First-principles data

compound & symmetry & case & theory & mean atomic volume [Å³ per atom] & experimental value \\
\hline
Pb3CdS2Te2 & P4/mmm & - & PET-MAD-S 1.6 (machine-learned potential) & 29.5 & - \\
orthorhombic MgZnO₂ & Pmc2₁ & - & r²SCAN & 11.8 & - \\
monoclinic Hf₃Si₃N₈ & C2 & - & MACE-MPA-0+D3(BJ) (machine-learned potential) & 11.5 & - \\
hexagonal CaHI & P6₃/mmc & - & PBE & 22.7 & CaHI (P4/nmm): volume = 24.70 Å³/atom (diffraction) \\
hexagonal Ta₃Nb₂VN₆ & P-6 & uniaxial [0001] strain of +0.5% & PBEsol & 11.0 & - \\
monoclinic ZrTi₃Si₃Ge & Pm & -0.75% (010) biaxial strain & PBE & 15.9 & - \\
Hg6Si2O7 & C2/m & +1% biaxial strain in the (010) plane & MACE-MPA-0 (machine-learned potential) & 18.3 & unstrained Hg6Si2O7 (C2/m): volume = 16.74 Å³/atom (diffraction) \\
monoclinic InScO₃ & C2/m & - & LDA & 12.3 & - \\
rhombohedral RhCu & R-3m & under an applied pressure of 12 GPa & PET-OMAD-S (machine-learned potential) & 12.0 & - \\
orthorhombic InGaAl₂Sb₄ & Pmm2 & - & r²SCAN & 30.6 & - \\
tetragonal LiCa₂LaTi₄O₁₂ & I4/mmm & under an applied pressure of 16 GPa & PET-OMat-S (machine-learned potential) & 10.9 & - \\
SnGeTe2 & R-3m & - & r²SCAN & 29.4 & - \\
tetragonal MgCdTe₂ & I-42d & - & PET-OMAD-S (machine-learned potential) & 33.8 & - \\
Al6N5Sb & P3m1 & - & PBEsol & 12.8 & - \\
rhombohedral perovskite LaGaO₃ & - & uniaxial [0001] strain of +0.75% & PET-OMat-S (machine-learned potential) & 12.2 & unstrained LaGaO3 (R-3c): volume = 11.91 Å³/atom (diffraction) \\
WC-type TaC & - & - & LDA & 11.1 & TaC (Fm-3m): volume = 11.04 Å³/atom (diffraction) \\